{"compound": "CuCaP", "space_group": "P63/mmc", "system": "(11-20) face, 8.1 Å film", "method": "PBE", "computed lowest direct bandgap [eV]": 0.740}
{"compound": "RbBr", "system": "(001) film, about 10 Å thick", "method": "PBE", "computed lowest direct bandgap [eV]": 4.264}
{"compound": "beta-Cu2HgI4", "space_group": "I-42m", "method": "PBEsol", "computed lowest direct bandgap [eV]": 0.558, "experiment": "Cu2HgI4 (I-42m): band gap = 1.96 eV (film, optical measurement)"}
{"compound": "Pb6S5Se", "space_group": "C2/m", "system": "(010) surface, 18.9 Å film", "method": "r2SCAN", "computed lowest direct bandgap [eV]": 0.289}
{"compound": "LaAgF4", "space_group": "R-3m", "method": "PBEsol", "computed lowest direct bandgap [eV]": 2.359}
{"compound": "ordered Sn0.5Ge0.5Se0.5Te0.5", "space_group": "Pm", "system": "isolated sheet, 2 layers", "method": "LDA", "computed lowest direct bandgap [eV]": 0.764}
{"compound": "HgK2O2", "space_group": "I4/mmm", "system": "(100) face, 5.8 Å film", "method": "HSE06@PBE", "computed lowest direct bandgap [eV]": 1.911}
{"compound": "ordered Cd0.5Zn0.5Se0.5Te0.5", "space_group": "R3m", "system": "(11-20) face, 12.7 Å film", "method": "LDA", "computed lowest direct bandgap [eV]": 1.006}
{"compound": "Al4PAs2Sb", "space_group": "Cm", "method": "optB88-vdW", "computed lowest direct bandgap [eV]": 1.056}
{"compound": "ScAlN2", "space_group": "P3m1", "system": "(11-20) surface, 10.0 Å film", "method": "HSE06", "computed lowest direct bandgap [eV]": 3.261}
{"compound": "Bi2Te2Se", "space_group": "R-3m", "system": "isolated sheet, 3 layers", "method": "LDA", "computed lowest direct bandgap [eV]": 0.343, "experiment": "bulk Bi2Te2Se (R-3m): band gap = 0.29 eV (maximum of Bi2Te3-Bi2Se3 solid solutions, near this composition)"}
{"compound": "Al2GaPAs2", "space_group": "P3m1", "system": "(11-20) face, 7.9 Å film", "method": "HSE06@PBE", "computed lowest direct bandgap [eV]": 2.113}
{"compound": "InScO3", "space_group": "R-3", "system": "(0001) face, 18.9 Å film", "method": "HSE06", "computed lowest direct bandgap [eV]": 4.713}
{"compound": "B4N3P", "space_group": "R-3m", "system": "sheet, 3 layers", "method": "PBE+D3(BJ)", "computed lowest direct bandgap [eV]": 2.919}
{"compound": "alpha-quartz SiO2", "space_group": "P3121", "system": "(0001) surface, 9.1 Å film", "method": "PBEsol", "computed lowest direct bandgap [eV]": 3.715, "experiment": "bulk SiO2 (P42/mnm): optical gap = 8.75 eV (single crystal, 290 K, optical absorption threshold)"}
{"compound": "BaSeO3", "space_group": "P21/m", "system": "(010) surface, 11.3 Å film", "method": "HSE06@PBE", "computed lowest direct bandgap [eV]": 4.916}
{"compound": "BaFe2PAs", "space_group": "I4mm", "system": "(100) surface, 3.9 Å film", "method": "RPBE", "remark": "doubtful: the gap is so narrow that the bands may be crossed or inverted", "computed lowest direct bandgap [eV]": 0.062}
{"compound": "BiSbSeTe2", "space_group": "C2/m", "method": "HSE06", "remark": "doubtful: the gap is so narrow that the bands may be crossed or inverted", "computed lowest direct bandgap [eV]": 0.067}
{"compound": "CdI2-type MgCl2", "system": "isolated sheet, 4 layers", "method": "PBE0@PBE", "computed lowest direct bandgap [eV]": 7.846, "experiment": "bulk MgCl2 (R-3m): band gap = 9.2 eV"}
{"compound": "CdCl2-type CdBr2", "system": "isolated sheet, 2 layers", "method": "HSE06", "computed lowest direct bandgap [eV]": 4.281, "experiment": "bulk CdBr2 (R-3m): band gap = 4.47 eV"}
{"compound": "altaite (PbTe)", "system": "(001) face, 12.9 Å film", "method": "HSE06@PBE", "computed lowest direct bandgap [eV]": 1.424, "experiment": "bulk PbTe (rocksalt, Fm-3m): smallest direct gap = 0.32 eV (300 K)"}
{"compound": "ordered GaTe0.5Se0.5", "space_group": "P63mc", "system": "isolated sheet, 2 layers", "method": "PBE+D3(BJ)", "computed lowest direct bandgap [eV]": 0.933, "experiment": "GaTe0.5Se0.5 (alloy, monoclinic, C2/m): band gap = 1.8 eV (nanostructure, photoluminescence)"}
{"compound": "Ga3PAs2", "space_group": "Imm2", "system": "(100) face, 5.9 Å film", "method": "HSE03", "computed lowest direct bandgap [eV]": 1.215}
{"compound": "Sc2InAlN4", "space_group": "R-3m", "system": "(11-20) surface, 4.7 Å film", "method": "PBE0", "computed lowest direct bandgap [eV]": 1.973}
{"compound": "AgLiF2", "space_group": "P63/mmc", "method": "PBEsol", "computed lowest direct bandgap [eV]": 2.001}
{"compound": "ordered Sn0.5Ge0.5", "space_group": "R-3m", "system": "(0001) face, 7.1 Å film, hydrogen-capped", "method": "r2SCAN", "computed lowest direct bandgap [eV]": 0.386}
{"compound": "thortveitite-type Y2Si2O7", "system": "(110) face, 16.3 Å film", "method": "LDA", "computed lowest direct bandgap [eV]": 4.080}
{"compound": "Hg2MgSTe2", "space_group": "P3m1", "system": "(11-20) face, 6.7 Å film", "method": "HSE06", "computed lowest direct bandgap [eV]": 1.841}
{"compound": "AlYO3", "space_group": "R-3c", "system": "(11-20) face, 10.5 Å film", "method": "PBEsol", "computed lowest direct bandgap [eV]": 4.113}
{"compound": "zinc-blende MgO", "system": "(110) face, 6.5 Å film", "method": "HSE06+D3(BJ)", "computed lowest direct bandgap [eV]": 4.627, "experiment": "bulk MgO (magnesia, Fm-3m): band gap = 7.8 eV"}
{"compound": "InBi2SbS2Te4", "space_group": "Pm", "system": "isolated sheet, 3 layers", "method": "HSE06@PBE", "computed lowest direct bandgap [eV]": 0.871}
{"compound": "Al5N2P2As", "space_group": "R3m", "system": "(11-20) surface, 7.1 Å film", "method": "r2SCAN", "computed lowest direct bandgap [eV]": 1.818}